Computed values

1. Te₅Zr [Cmcm, orthorhombic], uniaxial [100] strain of +2%: PET-OMat-S+D3(BJ) (machine-learned potential) energy relative to the unstrained cell 1.956 meV/atom, uniaxial stress, positive in tension 1.025 GPa
2. PdTe₂, two-dimensional crystal: HSE06@PBE theoretical smallest direct gap 1.931 eV
3. N₂W [P6₃/mmc, hexagonal]: MACE-MPA-0 (machine-learned potential) volume 9.2 Å³ per atom [lab value: N2W (R-3m): volume = 13.18 Å³/atom (diffraction)]
4. cubic NbO₃Sr, (001) in-plane biaxial strain of +1%, no out-of-plane cell relaxation: WC density of states within about 0.2 eV of the Fermi level 0.244 states/eV per atom, energy relative to the unstrained cell 3.587 meV/atom, mean in-plane stress, positive in tension 4.295 GPa
5. Cd₃Hg₂S₂Te₃ [Cm, monoclinic], (001) in-plane biaxial strain of +3%, no out-of-plane cell relaxation: Stillinger-Weber (force field) energy relative to the unstrained cell 17.98 meV/atom, mean in-plane stress, positive in tension 3.044 GPa
6. CdO [F-43m, cubic]: PET-OMat-S (machine-learned potential) volume 17.1 Å³ per atom [lab value: CdO (Fm-3m): volume = 12.95 Å³/atom (diffraction)]
7. Co₃Ni₅Si₈ [Pm, monoclinic], uniaxial [001] strain of +1%: GGA-PBE lattice constant a 5.271 Å, lattice constant b 3.124 Å, lattice constant c 11.71 Å, density 5.986 g/cm³, mean distance to the nearest neighbour 2.286 Å, shortest distance from Co to its first shell of neighbours 2.259 Å
8. CsI₆RbSn [F-43m, cubic]: PBEsol+D3(BJ) theoretical band gap 0.00 eV
9. KMgN₂Sc [P-4m2, tetragonal]: PBE+rVV10L bulk modulus 48 GPa
10. Ge₅Si₃ [P3m1, trigonal], +1% strain along [11-20], no Poisson relaxation: GGA-PBE mean distance to the nearest neighbour 2.428 Å, shortest distance from Si to its first shell of neighbours 2.361 Å, longest distance from Si to its first shell of neighbours 2.454 Å
11. Si₃Sn₃V₁₀ [P-62m, hexagonal]: SevenNet-0 (machine-learned potential) bulk modulus 145 GPa
12. S₁₀Ta₃V [Pmm2, orthorhombic], at 1 GPa: GGA-PBE volume 21.8 Å³ per atom
13. GeS₃SeSn [Ima2, orthorhombic], (001) biaxial strain, ε = -1.5%: r²SCAN energy relative to the unstrained cell 3.621 meV/atom, mean in-plane stress, positive in tension -1.633 GPa
14. S₂Ta [R-3m, rhombohedral]: DFT-LDA density of states within about 0.2 eV of the Fermi level 0.485 states/eV per atom, mean Fermi velocity 5.341 10⁵ m/s
15. GeN₄Si₂ [P2₁/m, monoclinic], strained +1.2% in shear between [100] and [010]: HSE06@PBE theoretical band gap 4.97 eV
16. NiPt [R-3m, rhombohedral], +2.4% strain along [0001], no Poisson relaxation: DFT-LDA net magnetic moment 0.46 μB per atom [lab value: unstrained NiPt (disordered, Fm-3m): saturation moment per atom = 0.25 μB (disordered, vibrating sample magnetometer)]
17. CoMoRe₆ [P-6m2, hexagonal]: MACE-MPA-0 (machine-learned potential) elastic constant C44 68.41 GPa
18. cubic ClCsO₄ [F-43m, cubic], (001) biaxial strain, ε = +2.4%: DFT-LDA volume 18.8 Å³ per atom [lab value: unstrained ClCsO4 (F-43m): volume = 21.01 Å³/atom (diffraction)]
19. hexagonal TeZn [P6₃mc, hexagonal]: PBE0@PBE theoretical band gap 2.92 eV [lab value: TeZn (P63mc): band gap = 2.3 eV (nanostructure, micro-photoluminescence of single nanowires at room temperature)]
20. Al₄SSe₃ [P3m1, trigonal]: PBE+D3 volume 24.4 Å³ per atom
21. I₂K₄O [I4/mmm, tetragonal], (100) biaxial strain, ε = -2%: GGA-PBE volume 35.3 Å³ per atom
22. Al₃As₂GaP₂ [Pm, monoclinic], uniaxial [001] strain of +1.6%: PBEsol+SOC hole mass (harmonic mean over directions) 0.246 m_e
23. LuPtSn [P-62m], +3% biaxial strain in the (0001) plane, other dimensions held: r²SCAN mean distance to the nearest neighbour 2.902 Å, shortest distance from Lu to its first shell of neighbours 3.053 Å, longest distance from Lu to its first shell of neighbours 3.339 Å
24. beta-quartz O₂Si, (0001) biaxial strain, ε = -1.6%: GGA-PBEsol theoretical band gap 5.61 eV [lab value: unstrained O2Si (quartz, P3121): band gap = 9.0 eV (approximate)]
25. TiCoCu2 [P4mm]: GGA-PBE volume 12.6 Å³ per atom
26. SeSn [Cmcm, orthorhombic], uniaxial [100] strain of -1.5%: rVV10 (remark: without LO-TO splitting) highest zone-center phonon frequency 153 cm⁻¹
27. CaPbNb2O6 [P4/mmm]: GGA-PBEsol volume 12.9 Å³ per atom
28. As₃Ga₂In₄P₃ [Cm, monoclinic]: GGA-PBEsol (remark: doubtful: it includes the strain energy of another functional's geometry) formation energy -0.23 eV per atom
29. O₆Pb₂SnTi [Amm2, orthorhombic]: GGA-PBEsol density 8.577 g/cm³, mean distance to the nearest neighbour 2.044 Å, lattice constant a 3.993 Å, lattice constant b 7.963 Å, lattice constant c 8.245 Å, mean distance from the Sn site to its 6 nearest neighbours 2.058 Å
30. cubic perovskite CaCsF₃ [Pm-3m, cubic], (001) in-plane biaxial strain of +3%, no out-of-plane cell relaxation: DFT-LDA (remark: doubtful) hole mass (harmonic mean over directions) 3.700 m_e
31. CdZn3O4 [Cm]: GGA-PBE formation energy -1.31 eV per atom
32. auricupride (AuCu₃): WC volume 12.8 Å³ per atom [lab value: volume = 13.08 Å³/atom (diffraction)]